Simulation summary

NbS2 (niobium disulfide), arsenic substitutional on sulfur in a sheet, 1 in 24; r²SCAN; lattice parameter along the a axis: 3.409 angstrom; vertical distance between the top and bottom atoms: 3.334 angstrom; avg. dopant–NN distance (3 neighbors): 2.601 angstrom; per-atom area change ΔA/A0: 0.878 %
Ti2IrPtCu2Al2 (P-4m2), lead substitutional on aluminum, 1 in 8; r²SCAN; lattice parameter along the a axis: 4.334 angstrom; c-axis lattice parameter: 6.136 angstrom; avg. dopant–NN distance (8 neighbors): 2.799 angstrom; relative change in volume per atom: 2.192 %
Ca2AgAl7 (P4mm), Li substituting for Ag, 1 in 4; r²SCAN; lattice parameter along the a axis: 4.202 angstrom; c-axis lattice parameter: 11.66 angstrom; avg. dopant–NN distance (5 neighbors): 2.635 angstrom; relative change in volume per atom: -0.011 %
rubidium silver sulfide RbAgS3 (C2/c); HSE; lattice parameter along the a axis: 6.333 angstrom; cell length b: 12.82 angstrom; c-axis lattice parameter: 7.591 angstrom; ρ_calc: 3.251 g/cc; mean nearest-neighbour distance: 2.399 angstrom; angle β between the conventional lattice vectors a and c: 106.3 °
HfZr2Co3 intermetallic (P-3m1), scandium substitutional on zirconium (site 1 of 3), 1 in 12; r²SCAN; lattice parameter along the a axis: 4.514 angstrom; c-axis lattice parameter: 11.07 angstrom; avg. dopant–NN distance (8 neighbors): 2.779 angstrom; relative change in volume per atom: -0.292 %
Ga5As2Sb3 (Cm); r²SCAN; lattice parameter along the a axis: 7.295 angstrom; cell length b: 4.212 angstrom; c-axis lattice parameter: 17.37 angstrom
Ag7Cu3 intermetallic (P4mm); r²SCAN; lattice parameter along the a axis: 2.869 angstrom; c-axis lattice parameter: 18.87 angstrom; ρ_calc: 10.11 g/cc; mean nearest-neighbour distance: 2.713 angstrom; shortest interatomic contact: 2.454 angstrom
Sr2YAsO6 (R-3), silicon substitutional on arsenic, 1 in 4; r²SCAN; lattice parameter along the a axis: 5.675 angstrom; c-axis lattice parameter: 13.82 angstrom; avg. dopant–NN distance (6 neighbors): 1.799 angstrom; relative change in volume per atom: -0.630 %
cobalt hafnium silicide Co2HfSi2 (I4/mmm), lanthanum substitutional on hafnium, 1 in 5; r²SCAN; lattice parameter along the a axis: 3.760 angstrom; c-axis lattice parameter: 9.596 angstrom; avg. dopant–NN distance (16 neighbors): 3.008 angstrom; relative change in volume per atom: 3.809 %
Sr2FeAsO6 (I4/m), manganese substitutional on iron, 1 in 4; GGA-PBEsol (remark: not the ground state); lattice parameter along the a axis: 5.395 angstrom; c-axis lattice parameter: 7.777 angstrom; avg. dopant–NN distance (6 neighbors): 1.979 angstrom; relative change in volume per atom: -0.239 %
Hf4In2BN (P-3m1); r²SCAN; lattice parameter along the a axis: 3.345 angstrom; c-axis lattice parameter: 14.72 angstrom; ρ_calc: 11.27 g/cc; mean nearest-neighbour distance: 2.490 angstrom; shortest interatomic contact: 2.266 angstrom
Y2Ir4NiGa3 (C222), Zn substituting for Ga (4-fold site), 1 in 9; r²SCAN; lattice parameter along the a axis: 5.711 angstrom; cell length b: 5.705 angstrom; c-axis lattice parameter: 10.64 angstrom; avg. dopant–NN distance (4 neighbors): 2.514 angstrom; relative change in volume per atom: -0.299 %
In4Ga3P3As4 (Cm), Sn substituting for In (next to 3 As and 1 P), 1 in 12; r²SCAN; lattice parameter along the a axis: 7.165 angstrom; cell length b: 4.145 angstrom; c-axis lattice parameter: 23.75 angstrom; avg. dopant–NN distance (4 neighbors): 2.596 angstrom; relative change in volume per atom: 0.873 %
AgBF5 (P4/n); r²SCAN; lattice parameter along the a axis: 6.604 angstrom; c-axis lattice parameter: 4.026 angstrom; ρ_calc: 4.041 g/cc; mean nearest-neighbour distance: 1.581 angstrom; average distance from Ag to its 2 nearest neighbors: 2.013 angstrom [experiment: a = 6.699, c = 4.012 Å (diffraction)]
calcium palladium silver antimonide Ca2Pd3AgSb4 (P-4m2); r²SCAN; lattice parameter along the a axis: 4.521 angstrom; c-axis lattice parameter: 11.30 angstrom
chromium silver zinc sulfide Cr4AgZnS8 (F-43m); GGA-PBEsol; lattice parameter along the a axis: 9.928 angstrom